Task: estimate the HSE06 result for Fe1 H6 Sr2 (space group Fm-3m).
Answer: theoretical minimum direct band gap 3.78 eV

Q: What does r2SCANh give for AgZrNS (space group Pmn21)?
A: The theoretical minimum direct band gap is 2.36 eV, the theoretical E_gap with SO coupling is 2.36 eV, the density is 5.82 g/cm³ and the energy above the convex hull of competing phases is 43 meV atom⁻¹.

Q: What does HSE06 give for As2 Ba2 Be2 Mn2 Te5 Zn2 (space group I-4m2)?
A: The theoretical minimum direct band gap is 1.29 eV and the theoretical E_gap with SO coupling is 1.16 eV.

Task: estimate the HSE06 result for B1 Na5 O4 (space group I222).
Answer: theoretical minimum direct band gap 3.96 eV

Q: What does r2SCAN+U give for CoO (space group P63/mmc)?
A: The theoretical minimum direct band gap is 2.75 eV.

Q: What does r2SCANh give for K2NiF4-type Sr2CrO4?
A: The theoretical minimum direct band gap is 1.56 eV, the density is 5.34 g/cm³ and the energy above the convex hull of competing phases is 13 meV atom⁻¹.
As measured, Sr2CrO4 (I4/mmm) has a band gap of 0.3 eV (film, in-plane optical conductivity).

Q: What does HSE06 give for B3 N1 O6 (space group P1)?
A: The theoretical minimum direct band gap is 2.94 eV.

Q: What does HSE06 give for yttrium orthoborate (YBO3) (space group R-3c)?
A: The theoretical minimum direct band gap is 7.08 eV.